Calculated properties

With r2SCAN+D3(BJ), we obtain for NbMo<sub>3</sub>S<sub>8</sub> (#25) a lattice constant a of 3.215 Å, a lattice constant b of 12.16 Å, a lattice constant c of 5.570 Å, a density of 4.858 g/cm³, a mean distance to the nearest neighbour of 2.410 Å and a shortest distance from Nb to its first shell of neighbours of 2.433 Å.

With rSCAN, we obtain for Zr<sub>3</sub>GeO<sub>8</sub> (#47) a calculated band gap of 1.57 eV.

With PBE+D3(BJ), we obtain for SnPt<sub>2</sub>S<sub>6</sub> (#164) (-1% biaxial strain in the (0001) plane) a calculated smallest direct gap of 1.114 eV.

With DFT (PBE), we obtain for Pt<sub>5</sub>InAl (#123) an elastic constant C33 of 217.6 GPa, an elastic constant C44 of 63.61 GPa, a Poisson's ratio (Hill average) of 0.359, a longitudinal speed of sound in a polycrystal of 4.002 km/s, a transverse speed of sound in a polycrystal of 1.876 km/s and an elastic Debye temperature of 246.0 K.

With HSE06@PBE, we obtain for Cd<sub>2</sub>SSe (#24) (+2% biaxial strain in the (001) plane, other dimensions held) a calculated band gap of 1.44 eV.

Calculations on Pt<sub>3</sub>Cu (#47) with SCAN yield a density of states within about 0.2 eV of the Fermi level of 1.268 states/eV per atom and a mean Fermi velocity of 2.915 10⁵ m/s.

Calculations on In<sub>3</sub>SbS<sub>4</sub> (#121) with MACE-MPA-0 (machine-learned potential) (remark: doubtful: it relaxed to a cell whose proportions differ from the given one's by over 8%) yield a volume of 32.3 Å³/atom.

Calculations on IrCoAl<sub>2</sub> (#4) with HSE06 hybrid DFT yield a largest spin moment on one atom of 1.959 μB.

Calculations on TiMoS<sub>4</sub> (#187) (at 2 GPa) with PBE+D3(BJ) yield a change in volume of -3.635 %.

With DFT (PBE), we obtain for LuNaSSe (#109) (+0.5% uniaxial strain along [110]) a volume of 23.1 Å³/atom.

With DFT (PBE), we obtain for V<sub>2</sub>PtNiSi<sub>2</sub> (#160) (remark: doubtful: it includes the strain energy of another functional's geometry) an energy of formation of -0.38 eV/atom.

Calculations on MoSSe$_{3}$V (P3m1) with r2SCAN+rVV10 yield a density of states within about 0.2 eV of the Fermi level of 0.077 states/eV per atom, a spin polarisation near the Fermi level of -46.52 % and a largest spin moment on one atom of 1.066 μB.

With DFT (PBE), we obtain for Hf<sub>2</sub>VCN<sub>2</sub> (#71) (+2.4% biaxial strain in the (001) plane) (remark: doubtful) a longest distance from N to its first shell of neighbours of 2.271 Å and a strain normal to the (001) plane of -1.528 %.

With PET-OMat-S (machine-learned potential), we obtain for ZrTi<sub>3</sub>Si<sub>4</sub> (#6) a shear modulus (Hill average) of 89.23 GPa and a Young's modulus (Hill average) of 221.4 GPa.

With PBE+D3(BJ), we obtain for ZrSSe (#160) (remark: doubtful: the gap is so narrow that the bands may be crossed or inverted) a calculated smallest direct gap of 0.982 eV.

With PBE0, we obtain for MgCdZnO<sub>3</sub> (#156) (+0.75% uniaxial strain along [1-100]) a calculated smallest direct gap of 3.203 eV.

Calculations on Li<sub>5</sub>V<sub>2</sub>Fe<sub>5</sub>O<sub>12</sub> (#5) with r2SCAN meta-GGA yield a largest spin moment on one atom of 4.080 μB.

With r2SCAN+rVV10, we obtain for Ir<sub>2</sub>Cu (#139) a density of states within about 0.2 eV of the Fermi level of 0.923 states/eV per atom and a mean Fermi velocity of 3.782 10⁵ m/s.

Calculations on In<sub>6</sub>N<sub>5</sub>P (#156) with GFN1-xTB (tight binding) (remark: without LO-TO splitting) yield a top optical phonon of 438 cm-1.

With SevenNet-0 (machine-learned potential), we obtain for Hf2TiVO8 (P2/m) (+1.5% shear strain between [001] and [010]) an energy relative to the unstrained cell of 0.638 meV/atom and a shear stress of 1.175 GPa.

Calculations on TaNb<sub>2</sub>TiCo<sub>8</sub> (#156) (+1.5% uniaxial strain along [0001]) with PET-OMat-S (machine-learned potential) yield a volume of 12.6 Å³/atom.

With SevenNet-l3i5+D3(BJ) (machine-learned potential), we obtain for ZnSiO3 (R3m) a bulk modulus of 80 GPa. Experiment gives ZnSiO3 (high-pressure P21/c clinopyroxene) a bulk modulus of 68 GPa (high-pressure phase, K0 referred to zero pressure).

With PET-OMat-S (machine-learned potential), we obtain for Li3SbNi2O6 (C2/c) (-0.75% biaxial strain in the (100) plane) a volume of 9.7 Å³/atom. In experiments on unstrained Li3SbNi2O6 (C2/m), the volume is 9.40 Å³/atom (298 K, diffraction).

Calculations on Al3AsSb2 (P3m1) with DFT (PBEsol) yield a lattice constant a of 4.229 Å, a lattice constant c of 20.91 Å, a density of 4.096 g/cm³ and a mean distance to the nearest neighbour of 2.568 Å.